First-principles data

crystal & space group & case & experimental value & method & calculated largest energy gap near the Fermi level [eV] & calculated HOMO-LUMO energy gap ΔE$_{HL}$ [eV] & total spin moment m$_{s}$ of the cell [μ_B] & largest atomic spin magnetic moment [μ_B] \\
\hline
orthorhombic AgCNS & Pnnm & Sn substituting for Ag, 1 in 8 & AgCNS (C2/c): band gap = 3.4 eV (powder, nanostructure, diffuse reflectance) & hybrid DFT (HSE06) & 1.417 & 0.967 & 1 & 0.297 \\